HSE06 hybrid DFT predicts that Sc₅Ag₄Zn (space group No. 123) (-1.5% uniaxial strain parallel to [110]) has a volume of 20 Å³ per atom. rVV10 predicts that CTe2 (space group P42/mnm) (at 2 GPa) has a volume of 31 Å³ per atom. MACE-MPA-0 (machine-learned potential) gives BaSrMnZn₂As₂O₂ (space group No. 107) a volume of 19 Å³ per atom. DFT (PBEsol) predicts that β-BiFeO3 (space group Pnma) (remark: not the ground state; doubtful) has a volume of 11 Å³ per atom. In the lab, BiFeO3 (R3c) shows a volume of 12.47 Å³/atom (295 K, diffraction). DFT (PBEsol) gives CrZnO₂ (space group No. 166) a volume of 11 Å³ per atom. DFT (PBEsol) predicts that Fe₆PtPdNi₂ (space group No. 99) (ε_biax = -3% in the (001) plane) has a volume of 12 Å³ per atom. rev-vdW-DF2 gives Cr2PdTe6 (space group P-31m) a volume of 25 Å³ per atom. MACE-MPA-0 (machine-learned potential) predicts that Ba₂LuWO₆ (space group No. 123) (-1% uniaxial strain parallel to [100]) has a volume of 15 Å³ per atom.